Simulation summary

DFT-r2SCAN gives lithium cobalt dioxide (LiCoO2) [No. 2] (remark: the magnetic order is undecided) a largest atomic moment of 2.47 μB, a magnetisation of 0.36 T and a lead of parallel spins over the best other order of 0.0 meV per magnetic atom.

DFT-r2SCAN gives Li2MnGe [No. 216] a largest atomic moment of 4.03 μB, a magnetisation of 0.00 T and a lead of parallel spins over the best other order of -79 meV per magnetic atom.

DFT-r2SCAN predicts that PbCuO2 [No. 74] has a largest atomic moment of 0.55 μB, a magnetisation of 0.00 T and a lead of parallel spins over the best other order of -79 meV per magnetic atom.

r²SCAN+rVV10 predicts that rubidium copper trichloride (RbCuCl3) [No. 140] has a largest atomic moment of 0.43 μB, a magnetisation of 0.00 T and a lead of parallel spins over the best other order of -36 meV per magnetic atom.

r²SCAN+U predicts that CsCrBr3 [C2/c] has a largest atomic moment of 3.57 μB, a magnetisation of 0.00 T and a lead of parallel spins over the best other order of -23 meV per magnetic atom.

DFT-PBE gives NaY2CoO6 [No. 14] a largest atomic moment of 1.23 μB, a magnetisation of 0.20 T, a size of the spin polarisation at Fermi level of 100 % and a lead of parallel spins over the best other order of 25.3 meV per magnetic atom.

As measured, Sr2Fe3O3Se2 (Pbam) has an ordered moment of 3.47 μB (for Fe, 2 K, neutron powder diffraction). DFT-r2SCAN predicts that Sr2Fe3O3Se2 [Pbam] has a largest atomic moment of 3.19 μB, a magnetisation of 0.00 T and a lead of parallel spins over the best other order of -89 meV per magnetic atom.

DFT-PBE predicts that Ce3B2N4 [No. 71] has a largest atomic moment of 0.34 μB, a magnetisation of 0.00 T, a size of the spin polarisation at Fermi level of 0.0 % and a lead of parallel spins over the best other order of -2 meV per magnetic atom.

DFT-r2SCAN predicts that FeCr3S6 [No. 11] has a largest atomic moment of 3.39 μB, a magnetisation of 0.25 T and a lead of parallel spins over the best other order of -106 meV per magnetic atom.

DFT-r2SCAN predicts that LuScFe3Co [No. 166] has a largest atomic moment of 2.61 μB, a magnetisation of 0.89 T, a size of the spin polarisation at Fermi level of 2 % and a lead of parallel spins over the best other order of 181 meV per magnetic atom.

DFT-r2SCAN predicts that Rb2MgMnH6 [No. 164] has a largest atomic moment of 0.82 μB, a magnetisation of 0.00 T and a lead of parallel spins over the best other order of -6 meV per magnetic atom.

DFT-PBE gives ErScSb [No. 129] (remark: 4f moments left out) a largest atomic moment of 0.23 μB, a magnetisation of 0.04 T, a size of the spin polarisation at Fermi level of 22 % and a lead of parallel spins over the best other order of 1 meV per magnetic atom.

DFT-r2SCAN gives GdCo2Be3 [No. 191] a largest atomic moment of 7.12 μB, a magnetisation of 0.00 T, a size of the spin polarisation at Fermi level of 0.0 % and a lead of parallel spins over the best other order of -20.9 meV per magnetic atom.

DFT-r2SCAN predicts that Li9Sm3Zn4 [No. 123] (remark: 4f moments left out) has a largest atomic moment of 0.11 μB, a magnetisation of 0.01 T, a size of the spin polarisation at Fermi level of 4 % and a lead of parallel spins over the best other order of 4 meV per magnetic atom.

DFT-r2SCAN gives LiNiO2 [C2/c] (remark: the magnetic order is undecided) a largest atomic moment of 0.84 μB, a magnetisation of 0.35 T, a size of the spin polarisation at Fermi level of 100 % and a lead of parallel spins over the best other order of 3 meV per magnetic atom.

r²SCAN+U gives Hg2FeWO6 [No. 12] a largest atomic moment of 3.92 μB, a magnetisation of 0.00 T and a lead of parallel spins over the best other order of -46 meV per magnetic atom.